Computed values

With HISS+SOC, we obtain for TaWIr6 (P-6m2, hexagonal) an average volume per atom of 14.3 Å3/atom. Calculations on TeCl (C2/m, monoclinic) with HSE06+D3(BJ) yield an average volume per atom of 28.1 Å3/atom. Calculations on AgGa3As2Se2 (P-4m2, tetragonal) (+1.2% biaxial strain in the (110) plane) with DFT-PBEsol yield an average volume per atom of 23.8 Å3/atom. With DFT (r2SCAN), we obtain for Pd4ZnCuAl2 (Cmmm) an average volume per atom of 13.8 Å3/atom. Calculations on MgTlBiCl6 (P312, trigonal) (+2.4% biaxial strain in the (11-20) plane) with DFT (r2SCAN) yield an average volume per atom of 31.9 Å3/atom. With PET-OMat-S (machine-learned potential), we obtain for Cs2YSbTe4 (P2/m, monoclinic) an average volume per atom of 40.5 Å3/atom. With r2SCAN+rVV10, we obtain for Ti2Rh2Co3Ni (Fmmm, orthorhombic) an average volume per atom of 12.0 Å3/atom. With DFT (r2SCAN), we obtain for ZnGa2SiN4 (I-42m, tetragonal) an average volume per atom of 10.8 Å3/atom. Calculations on ordered Pd2Ge0.5Si0.5 (P4mm, tetragonal) with hybrid DFT (HSE06) yield an average volume per atom of 14.9 Å3/atom. Calculations on ordered Zr0.5Ti0.5Ta2Mo3 (C2/m, monoclinic) (at 7.5 GPa) with PET-OMat-S (machine-learned potential) yield an average volume per atom of 16.4 Å3/atom. With DFT (LDA), we obtain for ordered Mg0.5Hg0.5Te0.5Se0.5 (Cm, monoclinic) an average volume per atom of 29.1 Å3/atom. With DFT-PBEsol, we obtain for Ru (Cmcm, orthorhombic) an average volume per atom of 13.3 Å3/atom. In experiments on Ru (P63/mmc), the volume is 13.55 Å³/atom (diffraction). Calculations on MoPdZn2 (P4/mmm, tetragonal) with PET-OMat-S (machine-learned potential) yield an average volume per atom of 14.7 Å3/atom. With DFT (r2SCAN), we obtain for Hf3VPt4 (I4mm, tetragonal) an average volume per atom of 17.6 Å3/atom. With DFT-PBEsol, we obtain for HfRu2Si2 (I4/mmm, tetragonal) an average volume per atom of 15.2 Å3/atom. With LAK, we obtain for Ti4AuZn (P4/mmm, tetragonal) an average volume per atom of 17.2 Å3/atom.